Compound  Space group  Theory  Calculated minimum direct energy gap [eV]  measured
SrGeO$_3$  Pm-3m, #221  r²SCAN  1.71  smallest direct gap = 3.5 eV (cubic perovskite)
zinc blende BeSe  F-43m, #216  LDA  4.43  smallest direct gap = 5.5 eV (zincblende, direct gap at zone centre)